Simulation summary

Crystal; Symmetry; Case; Functional; Calculated smallest direct gap [eV]; measured
rhombohedral Sn3PtS8; R-3m; ε_biax = +0.8% in the (0001) plane; HSE06@PBE; 1.812; -
delafossite copper indium oxide; R-3m; -; HSE06; 2.635; -
trigonal ordered ZnS0.5Se0.5; P3m1; +3% uniaxial strain parallel to [11-20]; r²SCAN+D3(BJ); 1.881; -
trigonal MgZn2O3; P3m1; ε_biax = -2% in the (0001) plane; PBEsol; 1.204; MgZn2O3 (alloy, P63mc): band gap = 3.99 eV (film, optical transmission)
rock-salt RbBr; Fm-3m; -; HSE06; 5.332; band gap = 7.4 eV (rocksalt)
Na3OCl; Pm-3m; -1% biaxial strain in the (111) plane; GW (G₀W₀@PBEsol); 4.171; -
rhombohedral Ba2BiTaO6; R-3; ε_biax = +1% in the (0001) plane; HSE06; 3.638; Ba2BiTaO6 (R-3): band gap = 3.2 eV (film, 40 nm, optical absorption)
h-scandium nitride; P6_3/mmc; -; HSE06+D3(BJ)-ATM; 2.311; ScN (rock-salt, Fm-3m): smallest direct gap = 2.1 eV